DFT results

When In₆AlAs₅Sb₂ (#8) (-1% [010] uniaxial strain) is calculated with GGA-PBEsol, the longest Sb bond length in the first coordination shell is 2.807 angstrom and the average strain perpendicular to the loading direction is 0.278 %.
We ran GGA-PBE on ZnPdO₂ (#53) and found that its hole effective mass (harmonic mean over directions) is 1.232 m0, its arithmetic mean of the Voigt and Reuss shear moduli is 34.21 GPa, its Young's modulus (Voigt–Reuss–Hill average) is 94.95 GPa, its Poisson's ratio (Hill) is 0.388 and its longitudinal sound velocity v_l (polycrystalline) is 5.266 km/s.
When LuAlO₃ (#140) is calculated with MACE-MPA-0 (machine-learned potential), the formation enthalpy is -3.4 eV atom⁻¹.
We ran GGA-PBEsol on Cu₄OS (#215) (ε = +2% along [111], all other strain components zero) and found that its lowest zone-center optical phonon frequency (negative if imaginary) is 23.24 cm^-1.
We ran PBE+D2 on CuO (#131) (ε_biax = +3% in the (100) plane) and found that its electronic density of states near the Fermi level (within about 0.2 eV) is 0.564 states/eV per atom and its mean Fermi speed is 2.943 10⁵ m/s.
When a two-dimensional crystal of ordered AlTe₀.₅Se₀.₅ is calculated with HSE06@PBE, the computed band gap is 2.3 eV.
When PtGe₂ (#58) (ε_biax = -2% in the (001) plane) is calculated with r²SCAN, the longest Ge bond length in the first coordination shell is 2.517 angstrom and the (001) out-of-plane strain is 4.093 %.
We ran LDA (VWN) on MoGeSi (#107) (+2% biaxial strain in (001), no Poisson relaxation) (remark: doubtful) and found that its electronic density of states near the Fermi level (within about 0.2 eV) is 0.132 states/eV per atom.
When TiMoN₂ (#164) (+1.5% biaxial strain in (0001), no Poisson relaxation) is calculated with GGA-PBE, the mean Fermi speed is 3.195 10⁵ m/s, the strain energy per atom is 9.322 meV/atom and the average in-plane normal stress (+ tensile, − compressive) is 9.667 GPa.
We ran HSE06@PBE on InBN₂ (#156) and found that its computed band gap is 1.3 eV.
We ran GGA-PBE on rock-salt TaC (Fm-3m) and found that its elastic stiffness coefficient c44 is 184.7 GPa, its Poisson's ratio (Hill) is 0.221, its longitudinal sound velocity v_l (polycrystalline) is 6.592 km/s, its polycrystalline shear wave velocity is 3.944 km/s and its Debye characteristic temperature from elastic data is 583.3 K. In the lab, it shows a C44 of 190 GPa (B1, single crystal, neutron data), a Poisson's ratio of 0.24 (experiment of Brown et al. 1966) and a Debye temperature of 573 K (from elastic constants, per gram-atom of alloy).
When Cs₂AuBiBr₆ (#123) (1 GPa) is calculated with GGA-PBEsol, the relative volume variation is -3.565 %.
We ran GGA-PBE on Ba₂ZrTiO₆ (#225) (5 GPa) and found that its mean atomic volume is 14 A^3/atom.
We ran GGA-PBEsol on a sheet of TaSnS3Se (+4% biaxial strain in its plane) (remark: doubtful) and found that its E_vac − E_F is 5.6 eV.
We ran GGA-PBEsol on CaFe4Sb12 (Im-3) and found that its formation enthalpy is -0.2 eV atom⁻¹.
We ran PBE+U on GdCu9Sn4 (I4/mcm) and found that its formation enthalpy is -0.1 eV atom⁻¹.
When TaVMoC2 (R3m) is calculated with PW91, the computed band gap is 0.0 eV.
We ran PW91 on ordered CuCl₀.₇₅Br₀.₂₅ (#123) (remark: doubtful: it includes the strain energy of another functional's geometry) and found that its formation enthalpy is -0.1 eV atom⁻¹.
When ordered Nb₀.₅Ta₀.₅Ge (#123) is calculated with GGA-PBE, the formation enthalpy is 0.0 eV atom⁻¹.
We ran GGA-PBE on TiZr₂O₆ (#71) (3 GPa) and found that its longest Zr bond length in the first coordination shell is 2.210 angstrom and its relative volume variation is -1.227 %.
We ran LDA on MgBe₂P₂ (#164) and found that its elastic stiffness coefficient c33 is 192.1 GPa, its elastic stiffness coefficient c44 is 43.57 GPa, its Poisson's ratio (Hill) is 0.235, its longitudinal sound velocity v_l (polycrystalline) is 8.472 km/s, its polycrystalline shear wave velocity is 4.986 km/s and its Debye characteristic temperature from elastic data is 686.5 K.
When TaVMoP₃ (#174) is calculated with GGA-PBEsol, the mass per unit volume is 8.207 g/cm³, the mean NN distance is 2.416 angstrom, the cell length a is 5.540 angstrom, the lattice constant c is 3.203 angstrom and the average distance from the V site to its 6 nearest neighbors is 2.387 angstrom.
We ran r²SCAN on CdZn3S2Se2 (R3m) (+1.2% biaxial strain in the (11-20) plane) and found that its lowest zone-center optical phonon frequency (negative if imaginary) is 38.73 cm^-1, its ε_∞ (isotropic average) is 5.979 and its mean long-wavelength refractive index is 2.445.
We ran HSE06@PBE on PbBiO₂Cl (#63) (ε_biax = -1% in the (100) plane) and found that its computed band gap is 2.9 eV. As measured, PbBiO2Cl (Cmcm) has an optical gap of 2.45 eV (at an unstated temperature, by diffuse reflectance, on a powder).
When BaAl₂SnO₆ (#155) is calculated with GGA-PBEsol, the formation enthalpy is -2.4 eV atom⁻¹.
When Sn3Ge3N8 (Pm) is calculated with GGA-PBE (remark: doubtful: it includes the strain energy of another functional's geometry), the formation enthalpy is 0.2 eV atom⁻¹.
We ran HSE06@PBE on In₆Se₇ (#11) (+2% [100] uniaxial strain) (remark: doubtful: the step to a band edge, which was taken from another method's bands, may not hold here) and found that its computed band gap is 0.6 eV. As measured, unstrained In6Se7 (P21/m) has a band gap of 0.52 eV (thermal activation of intrinsic conductivity).
When Mg2Pb3Se5 (I4/mmm) is calculated with GGA-PBE, the hole effective mass (harmonic mean over directions) is 0.220 m0.
We ran GGA-PBE on TiSiC2 (P3m1) and found that its total (electronic + ionic) dielectric constant is 20.
When In₂GaAlO₆ (#146) is calculated with GGA-PBEsol, the effective mass of electrons is 0.23 m0.
We ran GGA-PBE on SnWO₅ (#6) (-2.4% [001] uniaxial strain) and found that its cell length a is 3.843 angstrom, its b-axis length is 3.799 angstrom, its lattice constant c is 6.672 angstrom, its mass per unit volume is 6.565 g/cm³, its mean NN distance is 1.908 angstrom and its shortest W–neighbor distance in the first coordination shell is 1.811 angstrom.
We ran GGA-PBEsol on Ti6GaSb (P-6m2) (at 2.5 GPa) and found that its computed band gap is 0.0 eV.